Simulation summary

When β-NbPt₃ is calculated with BLYP, the a is 5.017 Å, the b-axis lattice constant is 5.700 Å, the lattice parameter c is 9.563 Å and the β angle is 100.66 °. Experiment gives it b = 5.537 Å (on the paper's own axes).
We ran DFT (PBE) on α-nitrate of potash (Pnma) and found that its high-frequency relative permittivity is 2.05.
When spinel-type potassium cadmium cyanide is calculated with optB86b-vdW, the isotropic shear modulus is 2.34 GPa, the polycrystalline Young's modulus E is 6.73 GPa, the isotropic transverse contraction ratio is 0.436, the second-order elastic constant C11 is 21.5 GPa, the second-order elastic constant C12 is 15.4 GPa and the second-order elastic constant C13 is 15.4 GPa.
When Pd (Fm-3m) is calculated with vdW-DF3-opt2, the P-wave velocity is 4.57 km/s, the transverse acoustic velocity is 2.01 km/s and the θ_D is 271 K. In experiments on Pd (Fm-3m), the longitudinal speed of sound is 4540 m/s (fcc, 293 K), the transverse speed of sound is 1.958 km/s (298 K, quasi-isotropic) and the Debye temperature is 274 K (fcc).